Calculated properties

Compound	Symmetry	System	Method	Remark	Magnetic moment [μB per atom]	observed
orthorhombic CoNi3Al2	Pmmm	spins up-up-down	PBEsol	-	0.1	-
tetragonal Ir3Co	I4/mmm	-1% uniaxial strain along [001]	r2SCAN	-	0.7	-
rhombohedral MnFeCo4Ga2	R-3m	R-3m order with 50% unlike pairs	PBEsol	-	1.1	-
Nb3Fe2Au	P4/mmm	-	PBEsol	-	0.1	-
tetragonal Sc2MnNi	P4/mmm	-	LDA	-	0.3	-
double perovskite La2CoPtO6	-	spins ferromagnetic	HSE06	-	0.3	-
tetragonal CaCoSb2	P4/nmm	-	rMS-RPBEl	-	0.2	-
tetragonal VSn4	I-42m	-1% uniaxial strain along [100]	PBEsol	-	0.0	-
monoclinic europium dicarbide	C2/c	-	HSE06	-	2.3	EuC2 (I4/mmm): saturation moment per atom 2.333 μB (magnetization)
trigonal Ba2EuSb2	P-3m1	-	EV93	-	1.4	-
CrSiO3	Pmma	-	SOGGA	not the ground state	0.8	-
tetragonal ZrMn2Ga3	P4/mmm	-	r2SCAN	-	0.0	-
cubic neptunium monosulfide	Fm-3m	+2.4% biaxial strain in the (001) plane, other dimensions held	PBEsol	-	2.0	-
rhombohedral HfTi2Cr2N5	R3m	+2.4% biaxial strain in the (0001) plane	HSE06	-	0.5	-
tetragonal Co4Rh	I4/m	at 16 GPa	r2SCAN	-	1.7	-
Fe2CuPdTe8	C2/m	-	PBEsol	-	0.1	-
CoPd5	P-6m2	+0.8% biaxial strain in the (0001) plane	PBEsol	-	0.6	-
cubic BeSrCaFeO6	F-43m	-	PBEsol	-	0.4	-
TiCo6Si5	Cmmm	at 6 GPa	HISS	-	0.5	-
monoclinic ZrNb2VN4	P2/m	spins alternating (010) planes	PBEsol	-	0.0	-
tetragonal NdSBr	P4/nmm	-	LDA	-	1.0	-
CaScMn2Ge2	P-3m1	-	r2SCAN	-	1.2	-
orthorhombic Mg2CoCuN2	Pmmm	-	BLYP	-	0.0	-
Ta3NbFe4Co4Ga4	P-43m	at 4 GPa	PBEsol	-	0.3	-